Simulation summary

| Crystal | Space group | Method | Volume [Å³/atom] | measured |
|---|---|---|---|---|
| tetragonal CaCoIn₅ | P4/mmm | r2SCAN meta-GGA | 23 | - |
| rhombohedral BiCa₂O₆Y | R3 | r2SCAN meta-GGA | 14 | - |
| FeSbO4 | Cmmm | HSE06 hybrid DFT | 11 | - |
| Cu5O2(PO4)2 | P-1 | r2SCAN meta-GGA | 11 | volume = 11.35 Å³/atom (diffraction) |
| CoO2 | C2/m | r2SCAN+U | 10 | CoO2 (Cm): volume = 10.12 Å³/atom (diffraction) |
| monoclinic ordered FeGa₀.₂₅Al₀.₇₅ | P2/m | revTPSS | 12 | - |
| A15 Cr | - | r2SCAN meta-GGA | 11 | Cr (Im-3m): volume = 11.99 Å³/atom (diffraction) |
| hexagonal Fe₃GaSn₂ | P6/mmm | r2SCAN meta-GGA | 17 | - |
| cubic ordered Mg₀.₂₅Zn₀.₇₅S | P4̄3m | HSEsol | 20 | - |
| orthorhombic AgAsRb₂ | Cmcm | r2SCAN meta-GGA | 33 | - |
| rhombohedral Co₄MgSc₅ | R3̄m | r2SCAN meta-GGA | 17 | - |
| rhombohedral Ge₅Mn₁₂ | R32 | r2SCAN meta-GGA | 15 | - |
| defect chalcopyrite Ga₂S₄Zn | I4̄ | r2SCAN meta-GGA | 21 | - |
| rhombohedral AsSb₃Te₃ | R3̄m | r2SCAN+rVV10 | 31 | - |
| hexagonal BiHgRb | P6₃/mmc | r2SCAN+rVV10 | 38 | - |
| tetragonal AgInMg₂Te₄ | I4̄2m | r2SCAN+rVV10 | 33 | - |